tantalum monosulfide (TaS) (Cm, #8) by HSE06 => computed E_gap 0.0 eV
In2Sb2S3Se3 (R3m, #160), (0001) in-plane biaxial strain of -1% by DSH => computed E_gap 1.3 eV
Cu2InSbO6 (R3) by PET-OMat-S (machine-learned potential) => atomic volume 12 Å³/atom
InGa5As5Sb (P3m1) by HSE06 => atomic volume 25 Å³/atom
BiPTe (C2/m), at 1 GPa by HSE06+D3(BJ) (remark: doubtful) => atomic volume 25 Å³/atom
Mg4Pt3AuGa2 (C2), +3% biaxial strain in the (001) plane by WC => near-Fermi-level density of states (DOS, window half-width ≈ 0.2 eV) 0.313 states/eV per atom, strain energy Es 16.26 meV atom⁻¹, mean in-plane stress σ∥ (positive = tensile) 4.720 GPa
SrAlF6 (Fm-3m, #225) by HSEsol => lowest q = 0 optical phonon frequency ν_opt (minus sign if imaginary) 38.70 cm⁻¹
CsCl-type MnPd, +1.8% [110]/[001] shear strain by PBEsol (remark: not the ground state; without LO-TO splitting) => ω_max(Γ) 218 cm⁻¹
MgCdGe2As4 (I-4, #82) by HSE06 => a 5.974 Å, cell parameter along the c axis 11.21 Å, density 4.829 g cm⁻³, ⟨dNN⟩ 2.490 Å, minimum first-shell coordination distance d_min of Mg 2.615 Å, longest Mg bond length in the first coordination shell 2.615 Å
Li3AuSe2 (R-3c) by PBEsol => lowest q = 0 optical phonon frequency ν_opt (minus sign if imaginary) 43.89 cm⁻¹, mean clamped-ion dielectric constant 6.820, long-wavelength refractive index n∞ averaged over polarisation directions 2.611, birefringence n∥ − n⊥ relative to the optic axis 0.665
PbSTe (P63mc), on the lattice of SnSTe by rVV10 => near-Fermi-level density of states (DOS, window half-width ≈ 0.2 eV) 0.898 states/eV per atom
PdGeTe (Pmn21) by HSE06 => near-Fermi-level density of states (DOS, window half-width ≈ 0.2 eV) 0.262 states/eV per atom
In2BiSbSe4 (P2/m, #10), (001) in-plane biaxial strain of +1.6% by PBEsol => atomic volume 27 Å³/atom
Sr3VPO8 (R3m, #160), external pressure of 5 GPa by PBE0 => computed E_gap 6.5 eV
AgIr7 (P4/mmm, #123) by HSE06 => computed E_gap 0.0 eV
BaCu3O4 (Cmmm, #65) by N12 => atomic volume 15 Å³/atom; vs measured: volume 14.97 Å³/atom (diffraction)